Computed values

DFT (r2SCAN) predicts that beta-tin Ge (no spin) has a volume of 19 Å³ per atom. In experiments on Ge (Fd-3m), the volume is 22.64 Å³/atom (298 K, diffraction). RPBE predicts that the (111) facet of TiCoNi₂ (#123) (slab: large) has an adsorption energy of O by RPBE of -0.98 eV. r2SCAN+rVV10 gives Nb₂NiS₅ (#63) a density of 4.27 g/cm³, an energy above competing phases of 43 meV/atom, a cohesive energy of 5.27 eV/atom and a states at Fermi level of 0.14 per eV per atom. DFT (r2SCAN) predicts that rutile SnO2 (P42/mnm) has a density of 6.89 g/cm³, an energy above competing phases of -510 meV/atom and a cohesive energy of 4.81 eV/atom. When it is measured, the density is 7 g/cm³ (288 to 298 K) and the cohesive energy is 330 kcal/mol (rutile).